DFT results

- zinc-blende ZnSe (space group F-43m, #216): PBEsol+D3 calculated direct gap Eg,dir 1.057 eV; vs expt.: band gap 2.7 eV (bulk)
- TlCsI2 (space group P4/mmm, #123): HSE06@PBE calculated direct gap Eg,dir 3.651 eV
- MgI2, freestanding sheet, +0.8% uniaxial strain in its plane, at right angles to a shortest lattice vector: DFT-PBEsol calculated direct gap Eg,dir 4.033 eV
- TaYO4 (space group Cmmm, #65): SCAN calculated direct gap Eg,dir 3.197 eV; vs expt.: TaYO4 (C2/c): optical gap 5.0 eV (single crystal, absorption edge from Tauc plots of polarized transmittance)
- ZrSrO3 (space group P4mm, #99): rVV10 calculated direct gap Eg,dir 3.716 eV
- Al2GaInO6 (space group R3, #146): DFT-HSE06 calculated direct gap Eg,dir 4.805 eV
- SnPb4Te5 (space group C2/m, #12), +1% biaxial strain in the (100) plane: DFT-PBEsol calculated direct gap Eg,dir 0.456 eV; vs expt.: Pb0.8Sn0.2Te (alloy, Fm-3m): band gap 0.21 eV (300 K, p-type, electrolyte contact, near-surface region, capacitance-voltage extrapolation)
- anatase-type SnO2 (space group I41/amd): HSEsol calculated direct gap Eg,dir 3.574 eV; vs expt.: SnO2 (P42/mnm): band gap 3.5 eV (n-type electrode)